With PBEsol, we obtain for N substituting for O (site 1 of 4) in SnSiO4 in P21 (1 in 16) (remark: doubtful) a largest spin moment on one atom of 0.582 μB.
With PBEsol, we obtain for a neutral vacancy on the scandium sublattice in strontium scandium zirconium oxide SrSc2ZrO6 in Pmc21, orthorhombic (40-atom simulation cell) a largest spin moment on one atom of 0.576 μB.
With vdW-DF, we obtain for cobalt blue (CoAl2O4) a largest spin moment on one atom of 2.578 μB. As measured, it has an ordered moment of 1.9 μB (spinel, for Co, 3 K, neutron powder diffraction).
Calculations on spinel CoCr2O4 with LDA yield a largest spin moment on one atom of 2.580 μB.
With SCAN, we obtain for LuTiB2O6 in R-3, rhombohedral a largest spin moment on one atom of 0.913 μB.
With HSE06, we obtain for double perovskite Ba2MnMoO6 a largest spin moment on one atom of 4.540 μB. Measurements on it find an ordered moment of 4.04 μB (cubic rock-salt-ordered double perovskite, powder, for Mn, neutron diffraction).
With PBE, we obtain for a zinc-for-gold substitution (4-fold site) in Wells' salt (CsAuCl3) (on 1 of 6 sublattice sites) a largest spin moment on one atom of 0.393 μB.
With r2SCAN+rVV10, we obtain for the nickel gallium sulfide NiGa2S4 in C2/m, monoclinic a largest spin moment on one atom of 1.354 μB.
Calculations on a two-dimensional (2D) nanosheet of vanadium tin selenide VSnSe4 in P2/m, monoclinic (2-layer slab) with r2SCAN (remark: doubtful) yield a largest spin moment on one atom of 1.332 μB.
Calculations on a sheet of CoBr2 with LDA yield a largest spin moment on one atom of 2.359 μB.
With PBEsol, we obtain for the (10-10) surface of L11 NiCu in R-3m (3.6 Å film) (remark: doubtful) a largest spin moment on one atom of 0.574 μB.
Calculations on the potassium rhenium iodide K2ReI6 in Fm-3m, cubic with PBE yield a largest spin moment on one atom of 2.174 μB.